Simulation summary

r²SCAN predicts that TiGe7O16 (No. 3) has a heat of formation of -2.0 eV atom⁻¹.

r2SCAN, at 300 K with vibrations gives RhBO3 (No. 176) a r2SCAN volume at 300 K including vibrational effects of 10.37 Å³/atom.

r2SCAN+rVV10 predicts that Cd2PI (No. 33) has a G of 11 GPa and a Young's modulus of 29 GPa.

r2SCAN with independent particles and HSE06's gap predicts that ZnGa4Se5 (No. 156) has a difference in optical absorption threshold between polarizations of 1.32 eV, an electronic contribution to the relative permittivity at the independent-particle level of 7.35, a maximum theoretical power conversion efficiency (PCE) of a solar absorber layer 500 nm thick of 23.3 % and a linear absorption coefficient at a wavelength of 589 nm of 1.46 per μm.

r²SCAN gives SnB4S7 (No. 31) a net magnetic moment μ of 0.0 μB per atom.

a fit to the RPA's screening (on r2SCAN's bands) predicts that PbMgSi2O6 (No. 15) has an inverse screening radius of 1.38 Å⁻¹.

r²SCAN gives PbHfV2O8 (P-1) a net magnetic moment μ of 0.0 μB per atom.

r²SCAN predicts that Hf2WOs (No. 225) has an rms electron velocity at the Fermi level of 6.09 10⁵ m/s.

r²SCAN predicts that Sc4Zr2SiS5 (No. 12) has a theoretical density of 4.17 g cm⁻³, a formation energy ΔEcp relative to the most competing phases of 111 meV atom⁻¹, an E_coh per atom of 5.69 eV atom⁻¹ and an electronic DOS g(EF) of 0.27 per eV per atom.

r²SCAN gives GeSiBr (No. 194) a theoretical density of 3.83 g cm⁻³, a formation energy ΔEcp relative to the most competing phases of 52 meV atom⁻¹ and an E_coh per atom of 3.62 eV atom⁻¹.

As measured, YbO (Fm-3m) has a volume of 14.35 Å³/atom (diffraction). r²SCAN predicts that rocksalt YbO has an average volume per atom of 14 Å³/atom.

r2SCAN+U with the gap of HSE06, with independent particles gives CaCu2O4 (I41/a) an optical constant k of the film at 365 nm of 1.20 and a film refractive index at 365 nm of 3.30.